Simulation summary

crystal	symmetry	system	lab value	theory	result
LaCd2Zn2	I4/mmm	-	-	DFT (r2SCAN)	volume per atom 22.2 A^3/atom
Ag$_{2}$RbP$_{4}$	I4/mmm, tetragonal	-	-	DFT (r2SCAN)	volume per atom 22.7 A^3/atom
Li3UO4	I4/mmm	-	-	DFT (r2SCAN)	net spin moment 0.00 μB/atom
LiSr4B3N6	Im-3m	-	density 3.797 g/cm³ (cubic, X-ray density)	DFT (r2SCAN)	volumetric mass density 3.81 g/cm3; signed distance to the hull of all other phases (positive above) -39 meV/atom; cohesive energy 5.28 eV/atom
BiPb$_{3}$Ag$_{2}$	Fmm2, orthorhombic	-	-	DFT (r2SCAN)	heat of formation 0.04 eV/atom
Ga$_{3}$PdLa$_{12}$	Im-3m, cubic	-	-	DFT (r2SCAN)	volume per atom 29.8 A^3/atom
In3Pb	R-3m	-	-	isotropic Eliashberg theory in PBEsol	isotropic Eliashberg T$_{c}$ 4.3 K
α-LaB$_{3}$O$_{6}$	-	compare: structure	-	LDA against the same structure	LDA energy above the lower-energy polymorph in the trial report 51 meV/atom
NiMgAs	P4/nmm, tetragonal	-	-	DFT (r2SCAN)	lowest principal value of ρ$_{e}$-ph at 300 K from the r2SCAN functional 32.20 uOhm cm; r2SCAN electrical resistivity anisotropy ratio (max/min) 1.18; r2SCAN electron-phonon resistivity at 77 K in the Ziman approximation 5.69 uOhm cm; temperature coefficient of the phonon-limited resistivity at 300 K in r2SCAN 0.36 % per K; τ$_{Drude}$ (300 K, r2SCAN) 8.9 fs; Drude plasma frequency calculated with r2SCAN 4.03 eV
Y$_{3}$PaC$_{2}$H$_{4}$	P-3m1, trigonal	-	-	r2SCAN, from the elastic constants	v$_{L}$ (polycrystal) 5.81 km/s; polycrystalline shear wave velocity v$_{s}$ 3.38 km/s; elastic Debye temperature 466 K
In$_{3}$Mg$_{2}$Sb$_{4}$Cl	I-4m2, tetragonal	-	-	hybrid DFT (HSE06)	net spin moment 0.00 μB/atom
Ga$_{2}$Ir$_{2}$Ge	Pbcn, orthorhombic	-	-	r2SCAN+rVV10	volume per atom 15.3 A^3/atom
Na$_{3}$BH$_{4}$	I-4m2, tetragonal	-	-	DFT (r2SCAN)	calculated band gap 0.00 eV
PtBeSi3	R3m	-	-	DFT (r2SCAN)	net spin moment 0.00 μB/atom
LaMnO3	Imma	-	LaMnO3 (Pnma): formation enthalpy -1425 kJ/mol (298.15 K, experimental standard enthalpy)	DFT (r2SCAN)	heat of formation -3.01 eV/atom
Al$_{4}$GaSb$_{5}$O$_{20}$	C2/m, monoclinic	-	-	DFT (r2SCAN)	heat of formation -2.20 eV/atom
In$_{3}$CuPb$_{2}$Se$_{7}$	Cm, monoclinic	-	-	DFT (r2SCAN)	net spin moment 0.00 μB/atom
BaTe$_{4}$O$_{12}$	Im-3, cubic	-	-	DFT (r2SCAN)	volumetric mass density 5.81 g/cm3; cohesive energy 3.78 eV/atom; total DOS at the Fermi energy 0.084 per eV per atom
MoNbLiO$_{6}$	R3, rhombohedral	-	-	DFT (r2SCAN)	calculated smallest direct band-gap energy E$_{g}$,dir 3.16 eV
Pt$_{2}$TeBr$_{2}$	I-4m2, tetragonal	temperature: 300, carriers: electrons, doping: 19	-	strained cells' stresses (r2SCAN+D4)	AMSET input longitudinal modulus 45 GPa
α-Bi$_{2}$Se$_{3}$	-	-	-	r2SCAN with spin-orbit coupling	E$_{inv}$ (r2SCAN, negative for inverted bands) -0.01 eV
PtPd$_{4}$MgSe	P4/mmm, tetragonal	-	-	DFT (PBEsol)	volumetric mass density 10.99 g/cm3; total DOS at the Fermi energy 0.33 per eV per atom
pyrite-type CuSe$_{2}$	-	-	superconducting temperature 2.4 K (by resistivity and specific heat, on a single crystal)	isotropic Eliashberg theory in PBEsol	isotropic Eliashberg T$_{c}$ 3.0 K
Li$_{6}$SiAs	P4/mmm, tetragonal	-	-	r2SCAN+rVV10	signed distance to the hull of all other phases (positive above) 56 meV/atom; total DOS at the Fermi energy 0.19 per eV per atom
Ba3SbBr3	Pm-3m	-	-	perturbation theory for the dielectric response (r2SCAN)	electronic dielectric constant used for the polaron calculation 4.59
TiRh2As	Fm-3m	-	-	DFT (PBEsol)	volumetric mass density 9.52 g/cm3; total DOS at the Fermi energy 1.30 per eV per atom
Zn$_{3}$B$_{2}$O$_{6}$	P-1, triclinic	-	Zn3B2O6 (Cc): volume 11.16 Å³/atom (diffraction)	DFT (r2SCAN)	volume per atom 11.6 A^3/atom
AgNO$_{3}$	R3c, rhombohedral	-	AgNO3 (orthorhombic, Pbca): density 4.35 g/cm³	DFT (r2SCAN)	volumetric mass density 4.49 g/cm3; signed distance to the hull of all other phases (positive above) -64 meV/atom; cohesive energy 3.53 eV/atom
rhombohedral Bi$_{2}$Te$_{3}$	-	-	hole mass 0.21 m_e (300 K)	DFT (r2SCAN)	hole effective mass in the heaviest direction 0.57 m₀; energy separation between the highest and second-highest valence bands at the VBM k-point 0.89 eV; smallest splitting between the lowest and next conduction bands near the conduction band minimum 0.22 eV; minimum VB1–VB2 splitting over states near the VBM 0.78 eV; electron Fermi surface complexity factor (r2SCAN) 1.1
SrLa4Ti4O15	P321	-	SrLa4Ti4O15 (P-3c1): static permittivity 43.8 (at microwave frequency)	DFT (r2SCAN)	static dielectric constant κ 83.2
IrO3	Cmcm	-	-	vdW-DF3-opt2	heat of formation -0.58 eV/atom
Ga$_{3}$Cu$_{3}$Se$_{4}$S$_{2}$	C2, monoclinic	-	-	hybrid DFT (HSE06)	calculated smallest direct band-gap energy E$_{g}$,dir 1.50 eV; volumetric mass density 5.13 g/cm3